DFT results

r²SCAN predicts that orthorhombic WTiGe2 [Pmm2] has a density of states within about 0.2 eV of the Fermi energy of 0.384 states/eV per atom and a Fermi velocity averaged over the Fermi surface of 6.198 10⁵ m/s.
HSE06 predicts that delta′-NbN has a calculated energy band gap of 0.0 eV. In the lab, NbN (δ, cubic, Fm-3m) shows a band gap of 0 eV (a metal, no gap).
LAK gives trigonal ZnCd5S3Se3 [P3m1] (remark: doubtful: it includes the strain energy of another functional's geometry) a heat of formation of -0.9 eV/atom.
r²SCAN gives rhombohedral AlAs [R-3m] a density of states within about 0.2 eV of the Fermi energy of 0.351 states/eV per atom and a Fermi velocity averaged over the Fermi surface of 7.247 10⁵ m/s.
r2SCAN+D3(BJ)-ATM predicts that rhombohedral ordered Sn1.5Ge1.5N4 [R-3m] has a volume of 11 Å³/atom.
PET-OMAD-S (machine-learned potential) predicts that hexagonal ordered Ta0.5Nb0.5N [P-6m2] (+1% [0001] uniaxial strain) has an elastic strain energy of 2.194 meV atom⁻¹ and a stress along the uniaxial loading direction (positive for tension) of 6.380 GPa.
PBEsol gives tetragonal InPb2SbO6 [P4/mmm] a lowest zone-center optical phonon frequency (negative if imaginary) of -121.8 cm⁻¹.
HSE06@PBE gives Cs3Bi2Br9 [P-3m1] (+1.5% uniaxial strain along [1-100]) a calculated energy band gap of 3.1 eV. When unstrained Cs3Bi2Br9 (P-3m1) is measured, the optical gap is 2.62 eV (powder, absorption edge).
PBE predicts that TaMo [R-3m] has a density of states within about 0.2 eV of the Fermi energy of 0.920 states/eV per atom.
LDA gives antifluorite Mg2Sn [Fm-3m] (on the lattice of Mg2Pb) a calculated energy band gap of 0.0 eV. Experimentally, unstrained Mg2Sn (C1, Fm-3m) has a band gap of 0.33 eV.
PBEsol gives orthorhombic Ti2YKO6 [Amm2] a heat of formation of -3.1 eV/atom.
PBEsol predicts that a two-dimensional structure of SiP has a valence band maximum below the vacuum level of 5.8 eV.
r²SCAN predicts that Cu3Al [P4/mmm] (-4.5% uniaxial strain along [001], other dimensions held) has a density of states within about 0.2 eV of the Fermi energy of 0.282 states/eV per atom and a Fermi velocity averaged over the Fermi surface of 10.57 10⁵ m/s.
PBE gives cubic In2O [Pn-3m] a density of states within about 0.2 eV of the Fermi energy of 0.542 states/eV per atom.
PBE predicts that cubic NiAl3 [Pm-3m] has an elastic stiffness coefficient c44 of 25.87 GPa, an isotropic Poisson ratio (VRH) of 0.355, a longitudinal wave velocity of the polycrystalline aggregate of 6.248 km s⁻¹, an aggregate shear-wave velocity VS of 2.961 km s⁻¹ and a Debye temperature derived from elastic moduli of 409.5 K.
r2SCAN+rVV10 predicts that tetragonal Al2BiLaO6 [P4/nbm] (remark: doubtful: it includes the strain energy of another functional's geometry) has an energy difference ΔE with respect to the I-42m ordered configuration of 4.354 meV atom⁻¹.
PET-OMat-S+D3(BJ) (machine-learned potential) gives trigonal GaIn3Se2S2 [P3m1] (-3.6% (0001) biaxial strain) a volume of 25 Å³/atom.
rev-vdW-DF2 predicts that trigonal Ge2Y2Te5 [P-3m1] (+1.5% (0001) biaxial strain) has an elastic strain energy of 2.984 meV atom⁻¹ and an average in-plane stress (tensile positive) of 1.076 GPa.
r²SCAN gives hexagonal MoTiN2 [P6_3/mmc] (under 16 GPa pressure) a calculated energy band gap of 0.0 eV.
PBE+U gives tetragonal VTa3O10 [P4mm] a calculated lowest direct bandgap of 0.297 eV.
LDA predicts that a two-dimensional structure of PtSSe (ε_biax = +3% in plane) has an E_vac − E_CBM of 4.8 eV.
rev-vdW-DF2 predicts that tetragonal SnCdO2 [P4mm] (using the PbSnO2 cell parameters) (remark: without LO-TO splitting) has a highest optical phonon frequency at Γ of 491 cm⁻¹.
PBE gives rhombohedral MnP2FeO6 [R3] (-1% (0001) biaxial strain) a volume of 15 Å³/atom.
r²SCAN gives rhombohedral ordered MgS0.6Se0.4 [R3m] a reciprocal of the direction-averaged inverse hole effective mass of 0.795 m_e.
PBEsol gives orthorhombic ordered PbSe0.5Te0.5 [Pmc2_1] (+3% (100) biaxial strain) an average in-plane stress (tensile positive) of 1.514 GPa.
PBE predicts that cubic Zn3Ni [Pm-3m] has a density of states within about 0.2 eV of the Fermi energy of 0.352 states/eV per atom and a Fermi velocity averaged over the Fermi surface of 9.234 10⁵ m/s.
r²SCAN gives monoclinic HfY2GeO7 [Cm] (under 10 GPa pressure) a cell length a of 25.35 angstrom, a b-axis lattice constant of 3.530 angstrom, a c-axis length of 5.701 angstrom, a volumetric mass density of 7.062 g/cm³, a mean nearest-neighbour (NN) spacing of 1.952 angstrom and a minimum first-shell coordination distance d_min of Ge of 1.711 angstrom.
LDA predicts that hexagonal SnSb [P6/mmm] (under 3 GPa pressure) has a lowest zone-center optical phonon frequency (negative if imaginary) of 24.38 cm⁻¹.
GLLB-SC predicts that monoclinic HfCl4 [P2/c] (-1% [100] uniaxial strain) has a calculated lowest direct bandgap of 6.417 eV.
SevenNet-0 (machine-learned potential) gives cubic NbCsO3 [Pm-3m] a volume of 14 Å³/atom. As measured, NbCsO3 (P21/c) has a volume of 18.67 Å³/atom (diffraction).
HSE06 gives ScAlO3 [R3c] (+1.6% biaxial strain in the (0001) plane) a calculated energy band gap of 6.6 eV.
PBEsol predicts that wurtzite SiC (+2.25% shear, axes [0001] and [1-100]) has an elastic strain energy of 2.453 meV atom⁻¹ and a shearing stress (τ) of 3.375 GPa.